First-principles data

gallium vanadate [Cmmm] was studied in LAK, where its calculated band gap equals 0.75 eV.
GeSiN2O [Cc] was studied in DFT (PBEsol), where its calculated band gap equals 3.83 eV.
Within HSE03, bismuth niobate [Cmmm] is found to have a calculated band gap of 2.19 eV. Experimentally, BiNbO4 (phase not stated) has a band gap of 2.6 eV.
In2Al2As2SbP [Pm] was studied in r2SCAN meta-GGA, where its calculated band gap equals 0.72 eV.
Within PBE+D3(BJ), wurtzite lithium chloride (under an applied pressure of 2 GPa) is found to have a calculated band gap of 6.08 eV. Experiment gives LiCl (rock salt, Fm-3m) at ambient pressure a band gap of 9.4 eV (mostly low-temperature values).
Within optB88-vdW, RuCuAl2 [Cmmm] (under biaxial strain of -0.5% in the (100) plane) is found to have a calculated band gap of 0.00 eV.
InAl2N3 [P3m1] was studied in GLLB-SC, where its calculated band gap equals 2.23 eV.
Within RPBE, MgCo6Ge6 [P6/mmm] (under biaxial strain of +3% in the (0001) plane) is found to have a calculated band gap of 0.00 eV.
Within PBE+D3, Al2PAs [R3m] is found to have a calculated band gap of 1.40 eV.
Within AM05+SOC, B3 magnesium telluride is found to have a calculated band gap of 2.20 eV. Experimentally, MgTe (F-43m) has a band gap of 3.5 eV (quoted in the Experimental column of Table 1).
AuAg9InGe [Pm] (cell parameters taken from AuAg9InSn) was studied in DFT (PBEsol), where its calculated band gap equals 0.00 eV.
GaAlN2 [P3m1] was studied in PBE0@PBE, where its calculated band gap equals 5.06 eV.
anatase titanium dioxide [I4_1/amd] (-2% strain applied along the [001] axis) was studied in HSE06 hybrid DFT, where its calculated band gap equals 3.51 eV. When unstrained TiO2 (anatase, I41/amd) is measured, the band gap is 3.2 eV (bulk).
Within DFT (PBEsol), Heusler MnNi2Ge [Fm-3m] (+1.5% strain applied along the [001] axis) is found to have a calculated band gap of 0.00 eV.
Cd3Zn3S5Se [P3m1] was studied in MS2, where its calculated band gap equals 1.51 eV.
Within DFT (PBEsol), Zn2Hg2Se3Te [Pm] (under an applied pressure of 6 GPa) (remark: doubtful: the gap is so narrow that the bands may be crossed or inverted) is found to have a calculated band gap of 0.12 eV.